Simulation summary

Na3AlF6 [I4/mmm], at 5 GPa / DFT (PBEsol) / calculated direct band gap: 5.486 eV
Ga3Al2P3As2 [R3m, no. 160], cell parameters taken from In3Al2P3As2 / DFT-LDA / calculated direct band gap: 0.373 eV
Pb2Cd4Se3Te3 [Cm, no. 8], under an applied pressure of 1.5 GPa / GW (G₀W₀@r2SCAN) / calculated direct band gap: 1.802 eV
AgCd2GaSe4 [Cm, no. 8], +1% isotropic strain within the (010) plane / r2SCANh / calculated direct band gap: 0.590 eV [experimental value: unstrained AgCd2GaSe4 (Pmn21): band gap 1.7 eV (293 K, optical absorption edge)]
BiAs3Se6 [P2_1/m, no. 11], +1.5% isotropic strain within the (001) plane / DFT-LDA / calculated direct band gap: 0.614 eV
Zr2Sn2S5Se3 [P3m1, no. 156] / TM / calculated direct band gap: 1.347 eV
2H-WS2 [P63/mmc] / GFN1-xTB (tight binding) (remark: doubtful: it relaxed to a cell whose proportions differ from the given one's by over 8%) / calculated direct band gap: 2.151 eV [experimental value: smallest direct gap 1.98 eV (300 K, A exciton transition energy, exciton binding not added)]
C2H2Cl4 [P2_1/c, no. 14], under an applied pressure of 1.5 GPa / r2SCAN+D3(BJ) / calculated direct band gap: 5.368 eV
Sr2SnO4 [P4_2/ncm, no. 138], uniaxial strain ε = +0.5% along [001] / r2SCAN meta-GGA / calculated direct band gap: 3.553 eV [experimental value: unstrained Sr2SnO4 (Cmce): optical gap 4.6 eV (roughly, at an unstated temperature, by optical absorption)]
WSe2 [P-6m2, no. 187], -3% isotropic strain within the (0001) plane / HSE06+D3 / calculated direct band gap: 2.460 eV / directional harmonic mean hole mass ⟨1/mh*⟩⁻¹: 0.589 mₑ / E_strained − E_unstrained: 30.93 meV atom⁻¹ / avg. in-plane stress (+ = tension): -8.280 GPa [experimental value: WSe2 (P63/mmc): smallest direct gap 1.69 eV (as the energy of the A exciton, extrapolated to 0 K, by reflectance contrast spectroscopy, on a flake 20 nm thick); WSe2 (monolayer, P63/mmc): hole mass 0.45 m_e (monolayer, temperature dependence of Shubnikov-de Haas oscillation amplitude)]
cubic Hf3N4 [I-43d, no. 220], +1.5% isotropic strain within the (110) plane / SCAN / calculated direct band gap: 1.234 eV [experimental value: unstrained Hf3N4 (I-43d): band gap 2.05 eV (soft X-ray absorption and emission spectroscopy)]
LiICl2 [P63/mmc], at 1 GPa / HSE06 hybrid DFT / calculated direct band gap: 1.922 eV / directional harmonic mean hole mass ⟨1/mh*⟩⁻¹: 0.880 mₑ / median optical transition energy: 9.080 eV
wolframite-type ScNbO4 [P2/c, no. 13] / evGW@r2SCAN / calculated direct band gap: 6.045 eV [experimental value: band gap 4.8 eV (monoclinic wolframite-type, powder, UV-vis diffuse reflectance)]
H3PSe4 [Cm, no. 8] / HSE06+D3 / calculated direct band gap: 3.092 eV
Sb4Ta2O11 [P-1, no. 2], +3% isotropic strain within the (001) plane / HSE06 hybrid DFT / calculated direct band gap: 3.877 eV
α-NbO2 [I41/a] / revTPSS / calculated direct band gap: 0.602 eV
Ba4SnF10 [I4/m] / BEEF-vdW / calculated direct band gap: 5.069 eV
KHTeO3 [P-1] / TM / calculated direct band gap: 3.621 eV
CuAgSb2O4 [Pmn2_1, no. 31] / B3LYP (remark: doubtful) / calculated direct band gap: 1.702 eV
In2Te3 [Imm2, no. 44] / HSE06+D3(BJ) / calculated direct band gap: 0.981 eV [experimental value: In2Te3 (F-43m): smallest direct gap 1.14 eV (298 K)]
Mo4SSe3Te4 [Cm, no. 8] / r2SCAN+rVV10 / calculated direct band gap: 1.110 eV
In2Ga2AlSb5 [C222_1, no. 20], +0.5% isotropic strain within the (001) plane / SCAN0 / calculated direct band gap: 1.153 eV
Ge3Cl8 [F-43c, no. 219], under an applied pressure of 6 GPa / PBEsol+D3(BJ) / calculated direct band gap: 3.775 eV
GeH8 [I-4m2, no. 119], under an applied pressure of 1 GPa / HSE06+D3 / calculated direct band gap: 7.875 eV